Computed values

| Crystal | Symmetry | System | Functional | Result | observed |
|---|---|---|---|---|---|
| Sr4Ti3GeO12 | #128 | (001) surface plane | r2SCAN | surface formation energy 1.2 J m⁻² | - |
| Ni4RuAlTe2 | #139 | - | r2SCAN | formation energy per atom -0.3 eV/atom | - |
| TbBi2O4Cl | P4/mmm | - | HSE06 | mean atomic volume 17 Å³ per atom | volume 16.63 Å³/atom (diffraction) |
| BaLa15Ni8O32 | P1 | - | r²SCAN+U | mean atomic volume 14 Å³ per atom | - |
| Zr2Be2Sb | R-3m | - | r2SCAN | bulk modulus B_0 110 GPa | - |
| K2Zn13Te14 | #115 | - | r2SCAN | net magnetic moment μ 0.0 μ_B/atom | - |
| NaOsO3 | #11 | - | r2SCAN | net magnetic moment μ 0.0 μ_B/atom | - |
| Ni10Co5O16 | #166 | - | r²SCAN+U | O₂ evolution overvoltage 0.63 V; reaction Gibbs energy ΔG of the OH-to-O step 1.86 eV; OH adsorption free energy 1.40 eV | - |
| Li3In3Rh4F24 | #148 | - | PBEsol | calculated minimum direct energy gap 1.22 eV | - |
| CsLaTe4 | #125 | (113) surface plane | r²SCAN+rVV10 | surface formation energy 0.5 J m⁻² | - |
| Cs2TcO3F3 | #186 | start: r²SCAN | GW (G0W0@r²SCAN) | calculated electronic band gap 6.2 eV | - |
| CuMg3AlTe5 | #21 | - | r²SCAN+rVV10 | mean atomic volume 31 Å³ per atom | - |
| Th3SbN3 | #12 | - | r2SCAN | formation energy per atom -1.8 eV/atom | - |
| Ca15PoS14 | #164 | neutral sulfur vacancy | r2SCAN | total magnetic moment difference (cell with one vacancy minus perfect cell) 0.00 μ_B | - |
| RaNbO3 | #221 | - | r2SCAN | modulus of rigidity (G) 101 GPa; Young's modulus 256 GPa | - |
| Nb4C3Bi2 | #164 | - | r²SCAN+rVV10 | mean atomic volume 16 Å³ per atom | - |
| Rh4CdZnTe2 | I4/mmm | - | r2SCAN | mean atomic volume 20 Å³ per atom | - |
| KScO2 | #166 | - | r2SCAN | formation energy per atom -3.0 eV/atom | - |
| YIrO3 | #148 | - | HSE06 | calculated minimum direct energy gap 3.49 eV; ρ 8.74 g/cm³ | - |
| CuSeO4 (copper selenate) | #2 | - | r²SCAN+U+rVV10 | modulus of rigidity (G) 31 GPa; Young's modulus 77 GPa | - |
| Cu2SiF6 | #205 | - | r²SCAN+U | net magnetic moment μ 0.0 μ_B/atom | - |
| ScZrPt6 | #194 | - | r2SCAN | formation energy per atom -1.1 eV/atom | - |
| YHO (yttrium hydride oxide) | #62 | - | r2SCAN | ρ 4.69 g/cm³; formation energy with respect to competing phases -29 meV atom⁻¹; atomization energy per atom 5.59 eV/atom | - |
| Sc3Nb6C8 | #162 | - | r2SCAN | ρ 6.25 g/cm³; formation energy with respect to competing phases 75 meV atom⁻¹; atomization energy per atom 7.25 eV/atom; DOS at the Fermi level 0.36 per eV per atom | - |